{"compound": "hexagonal MnNiGa", "space_group": "P63/mmc", "method": "r2SCAN", "V/N [A^3/atom]": 13}
{"compound": "NaMn2GaO4", "space_group": "Pc, no. 7", "method": "r2SCAN", "V/N [A^3/atom]": 13}
{"compound": "antifluorite lithium telluride", "method": "r2SCAN", "V/N [A^3/atom]": 23, "measured": "volume = 22.93 Å³/atom (diffraction)"}
{"compound": "Mn2RuTlTe", "space_group": "P4/nmm", "method": "r2SCAN", "V/N [A^3/atom]": 21}
{"compound": "KCo2Se2", "space_group": "I4/mmm", "method": "r2SCAN", "V/N [A^3/atom]": 21}
{"compound": "KCoO2", "space_group": "I-42d, no. 122", "method": "r2SCAN+U", "V/N [A^3/atom]": 15, "measured": "KCoO2 (P4/nmm): volume = 14.36 Å³/atom (diffraction)"}
{"compound": "HfRe", "space_group": "Pm-3m, no. 221", "method": "r2SCAN", "V/N [A^3/atom]": 17}
{"compound": "AlBO3", "space_group": "P213", "method": "r2SCAN", "V/N [A^3/atom]": 8, "measured": "AlBO3 (R-3c): volume = 7.91 Å³/atom (diffraction)"}
{"compound": "Mn2Co3Ni2Ga", "space_group": "P4mm, no. 99", "method": "r2SCAN", "V/N [A^3/atom]": 12}
{"compound": "Nd2Cr9O10", "space_group": "P-42m", "method": "r2SCAN", "V/N [A^3/atom]": 13}
{"compound": "MnFe6PtN2", "space_group": "P4/mmm, no. 123", "method": "PBE", "V/N [A^3/atom]": 11}
{"compound": "rock-salt manganese monoxide", "space_group": "Fm-3m, no. 225", "method": "PBE+U", "V/N [A^3/atom]": 11, "measured": "volume = 10.99 Å³/atom (diffraction)"}
{"compound": "Mg2NiCo2Se5", "space_group": "P-4m2", "method": "r2SCAN", "V/N [A^3/atom]": 23}
{"compound": "MnCr2Cl6", "space_group": "P4_2/mmc, no. 131", "method": "r2SCAN+U", "V/N [A^3/atom]": 30}
{"compound": "manganese aluminum", "space_group": "Pnma, no. 62", "method": "r2SCAN", "V/N [A^3/atom]": 14}
{"compound": "Sr-122", "space_group": "I4/mmm, no. 139", "method": "r2SCAN", "V/N [A^3/atom]": 20, "measured": "volume = 19.04 Å³/atom (diffraction)"}
{"compound": "Heusler Co2MnSi", "space_group": "Fm-3m, no. 225", "method": "r2SCAN", "V/N [A^3/atom]": 11, "measured": "volume = 11.09 Å³/atom (diffraction)"}
{"compound": "strontium pyroborate", "space_group": "P4/nbm, no. 125", "method": "r2SCAN", "V/N [A^3/atom]": 12, "measured": "Sr2B2O5 (P21/c): volume = 13.58 Å³/atom (diffraction)"}